DFT results

When the KTaN2(110) surface (#122) (6.1 Å film) is calculated with r²SCAN, the surface energy is 1.84 J/m2.

When a neutral Al-site vacancy (V_Al) in Sc5Ag4Al (#123) (40-atom cell) is calculated with r²SCAN, the density of states within about 0.4 eV of the Fermi level is 0.828 states/eV per atom.

We ran PBEsol on SrPd2Sb (Pnma) and found that its energy of formation is -0.78 eV/atom.

We ran r²SCAN on a neutral Bi interstitial (Bi_i) in Zr6BiSb (#200) (32-atom cell, from the pure elements) and found that its defect formation energy is 2.77 eV.

When a neutral N interstitial (N_i) in Fe9PtPdNi (#38) (24-atom cell, from the pure elements) is calculated with SevenNet-l3i5 (machine-learned potential), the defect formation energy is -0.69 eV.

We ran PBEsol on the Zr3Fe2Cu(101) surface (#123) (8.9 Å film) and found that its density of states within about 0.2 eV of the Fermi level is 0.904 states/eV per atom.

We ran HSE12s on the TeSe(001) surface (#19) (16.8 Å film) (remark: doubtful: this k-mesh is coarse for a metal) and found that its ionization energy is 5.04 eV.

We ran r2SCAN+rVV10 on Pt6Ni5Si (#65) and found that its density of states within about 0.4 eV of the Fermi level is 0.923 states/eV per atom, its spin polarisation near the Fermi level is -58.61 % and its largest spin moment on one atom is 0.926 μB.

When the MgCu2Zn4(10-11) surface (#166) (10.8 Å film) is calculated with HSE06 (remark: doubtful: the cells may differ in a second way, such as a distortion that only some of them made, so their differences needn't come from the stated change), the density of states within about 0.2 eV of the Fermi level is 0.259 states/eV per atom.

When the RbMgIrCl6(11-20) surface (#149) (6.3 Å film) is calculated with HSEsol+SOC, the ionization energy is 7.18 eV.

We ran HSE06 on InAlAsSb (P3m1) and found that its calculated widest gap near the Fermi level is 0.395 eV and its calculated gap between filled and empty levels is 0.395 eV.

When the (110) surface of Ti3Fe4Ga (P4/mmm) (4.1 Å film) is calculated with PBEsol+DMFT, the largest lasting moment of a d shell in the paramagnet is 0.908 μB, the largest instantaneous moment of a d shell is 1.966 μB and the mass enhancement of the quasiparticles is 1.847.

When the Ag7Cu2(100) surface (#12) (17.3 Å film) is calculated with PBEsol, the surface energy is 1.38 J/m2.

When a neutral La-site vacancy (V_La) in NaLaSe2 (#166) (52-atom cell) is calculated with vdW-DF-C09, the net spin moment of the cell is 3 μB and the largest spin moment on one atom is 0.354 μB.

We ran PET-MAD-S 1.6 (machine-learned potential) on a neutral Zr vacancy (site 2 of 3) in Ba2Zr6O13 (C2/m) (42-atom cell, from the pure elements) and found that its defect formation energy is -0.35 eV.

We ran r²SCAN on BaMgSi (#62) and found that its volume is 27.9 Å³/atom. In the lab, BaMgSi (P4/nmm) shows a volume of 27.88 Å³/atom (diffraction).

We ran r²SCAN on Ti3GaO6 (R3) and found that its volume is 10.4 Å³/atom.

We ran PBEsol on a slab cut parallel to the (100) plane of PdCu8 (about 12 Å thick ({110} on the underlying cubic axes), with Zn for the outermost Cu) and found that its work function is 4.12 eV.

We ran r²SCAN on the antifluorite dilithium sulfide(110) surface (10.1 Å film) and found that its electron affinity is 1.69 eV.

When a neutral Ga vacancy in RuGa (P4/mmm) (under -1.5% of biaxial strain in the (001) plane, 32-atom cell, Ga-rich) is calculated with SOGGA11 (remark: doubtful: it includes the strain energy of another functional's geometry), the defect formation energy is 2.43 eV.

We ran LDA on CoNiCu2 (#187) and found that its net moment is 0.43 μB/atom.

When the Mn3Fe(100) surface (#139) (3.5 Å film) is calculated with HSE06, the density of states within about 0.2 eV of the Fermi level is 0.319 states/eV per atom, the spin polarisation near the Fermi level is -0.93 % and the largest spin moment on one atom is 4.057 μB.

We ran r2SCAN+SOC on the (11-20) surface of In5NP2Sb2 (R3m) (4.2 Å film) (remark: doubtful: it includes the strain energy of another functional's geometry) and found that its surface energy is 0.28 J/m2.

When Al incorporated on the Si sublattice (Al_Si) (next to 4 Co and 6 Si) in MoRuCoSi3 (#160) (1 in 18) is calculated with r2SCAN+rVV10, the density of states within about 0.4 eV of the Fermi level is 0.348 states/eV per atom.